When CCrNbSi [R3m] is calculated with r2SCAN, the near-Fermi-level density of states (DOS, window half-width ≈ 0.2 eV) is 0.425 states/eV per atom, the ⟨v_F⟩ is 4.551 10⁵ m/s, the spin polarization ratio near the Fermi energy is -14.70 % and the highest spin moment of any atom is 2.063 μB.
We ran PBEsol on ordered Ta0.25Nb0.75O2 [Cmmm] (shear strain of +5.4% between the [010] and [100] directions) and found that its E_strain is 4.613 meV per atom and its shear stress component is 2.378 GPa.
We ran PET-OMat-S (machine-learned potential) on Cd8S3Te5 [P3m1] (+1% uniaxial strain along [0001]) and found that its E_strain is 0.536 meV per atom and its longitudinal stress in uniaxial tension (+) or compression (−) is 0.532 GPa.
When ordered Ga0.25Al0.75N [P-43m] is calculated with rVV10, the calculated E_g is 3.21 eV. When Ga0.25Al0.75N (alloy, P63mc) is measured, the band gap is 5.2 eV (film, doped, 295 K, photoluminescence).
When NbS3SeW [P3m1] is calculated with PBE, the near-Fermi-level density of states (DOS, window half-width ≈ 0.2 eV) is 0.442 states/eV per atom.
We ran PBEsol on cubic perovskite barium zirconate and found that its calculated minimum direct band gap is 3.298 eV. When BaZrO3 (Pm-3m) is measured, the smallest direct gap is 4.86 eV (cubic perovskite, UV-visible transmittance).
We ran PBE on hexagonal pentatantalum trisilicide [P6_3/mcm] (biaxially strained by -1% in the (0001) plane) and found that its V/N is 15.9 Å³/atom. As measured, unstrained Ta5Si3 (I4/mcm) has a volume of 15.76 Å³/atom (diffraction).
When tantalum nitride [I4_1md] (biaxially strained by +2% in the (001) plane) is calculated with rev-vdW-DF2, the calculated E_g is 0.71 eV. Measurements on unstrained TaN (ε, hexagonal B35) find a band gap of 0 eV (a metal, no gap).
We ran GFN1-xTB (tight binding) on hexagonal indium nitride (biaxially strained by -1.5% in the (11-20) plane) and found that its V/N is 17.1 Å³/atom. Experimentally, unstrained InN (P63mc) has a volume of 15.39 Å³/atom (diffraction).
We ran r2SCAN on NbO6Pb2Ti [P4/mmm] (-4.5% strain applied along the [110] axis) and found that its near-Fermi-level density of states (DOS, window half-width ≈ 0.2 eV) is 0.227 states/eV per atom.
When Pt4Si3Ge [Pm] (+1.5% biaxial strain in the (001) plane) is calculated with r2SCAN, the near-Fermi-level density of states (DOS, window half-width ≈ 0.2 eV) is 0.233 states/eV per atom, the E_strain is 5.465 meV per atom and the ⟨σ_∥⟩ (tension positive) is 3.728 GPa.
When MgNiZn [Imma] is calculated with PBEsol, the V/N is 14.1 Å³/atom.
We ran PBEsol on ordered In0.8Al0.2P [R3m] (biaxially strained by +2.4% in the (10-10) plane) and found that its calculated minimum direct band gap is 0.446 eV. As measured, In0.8Al0.2P (P63mc) has a band gap of 1.8 eV (nanostructure, 300 K, broad cathodoluminescence peak assigned to the shell).
When TaBGe2 [R3m] is calculated with PBEsol, the V/N is 15.0 Å³/atom.
When Ag3Pd3Sn2 [Pmm2] is calculated with SCAN, the near-Fermi-level density of states (DOS, window half-width ≈ 0.2 eV) is 0.355 states/eV per atom.
When V3Sb2Se3 [P-62m] (+2.4% uniaxial strain along [0001]) is calculated with PET-OMat-S (machine-learned potential), the V/N is 20.9 Å³/atom.